formula & symmetry & theory & remark & volume [Å³ per atom] & experimental value \\
\hline
Fe$_{5}$Mn$_{6}$Ge & Cmmm & PET-OMat-S (machine-learned potential) & - & 11.5 & - \\
pyrite-type SnN$_{2}$ & - & PET-MAD-S 1.6 (machine-learned potential) & - & 10.9 & - \\
Sc2Cr2CSi2 & C2/m & DFT (r2SCAN) & - & 14.2 & - \\
cubic Laves phase Co$_{2}$Nb & - & SevenNet-l3i5 (machine-learned potential) & - & 12.8 & volume 12.95 Å³/atom (diffraction) \\
AuLaSi & P-6m2 & PET-OMat-S (machine-learned potential) & - & 23.5 & - \\
FeZrScSiGe & Cm & MACE-MPA-0 (machine-learned potential) & - & 16.5 & - \\
FeB-type hafnium monosilicide & - & PET-MAD-S 1.6 (machine-learned potential) & - & 16.9 & volume 16.97 Å³/atom (diffraction) \\
TaNb2Mo5 & Fmmm & hybrid DFT (HSE06) & - & 16.2 & - \\
ordered Ga$_{0.2}$Al$_{0.8}$As$_{0.2}$Sb$_{0.8}$ & R3m & DFT (r2SCAN) & - & 28.1 & - \\
VCu$_{3}$SSe$_{3}$ & R3m & DFT (LDA) & - & 19.8 & - \\
Ca$_{2}$SrTe$_{3}$ & Immm & DFT (PBEsol) & - & 32.9 & - \\
indium tantalate (InTaO$_{4}$) & C2/m & hybrid DFT (HSE06) & - & 14.2 & InTaO4 (P2/c): volume 11.98 Å³/atom (diffraction) \\
ilmenite iron(II) titanate & - & DFT (r2SCAN) & - & 10.3 & volume 10.53 Å³/atom (diffraction) \\
TiMo$_{4}$TaNb$_{6}$ & Immm & DFT (r2SCAN) & - & 17.0 & - \\
Be6Mn8Si6O24SeS & P23 & PET-OMat-S (machine-learned potential) & not the ground state & 13.0 & - \\
MnCr2WO8 & Cmmm & DFT (PBEsol) & - & 10.0 & - \\
NiBaGe$_{2}$ & P2$_{1}$/m & DFT (r2SCAN) & - & 21.8 & - \\
Cu4ZnCdGe2S4Te4 & P1 & MACE-MPA-0 (machine-learned potential) & - & 24.1 & - \\
GaNi$_{2}$Sc$_{4}$Ge$_{4}$ & C2/m & SevenNet-0 (machine-learned potential) & - & 17.0 & - \\
In2Al2As3Sb & Cm & SevenNet-l3i5+D3(BJ) (machine-learned potential) & - & 27.0 & - \\
HgCd$_{2}$Se$_{2}$Te & Imm2 & PET-OMAD-S (machine-learned potential) & - & 30.3 & - \\
Ni$_{2}$Co & C2/c & DFT (r2SCAN) & - & 10.6 & - \\
Ba2SrCaSe3S & P1 & DFT (PBEsol) & - & 30.4 & - \\
ordered Zn$_{0.5}$Cd$_{2.5}$BeS$_{2}$Te$_{2}$ & Cm & hybrid DFT (HSE06) & - & 26.2 & - \\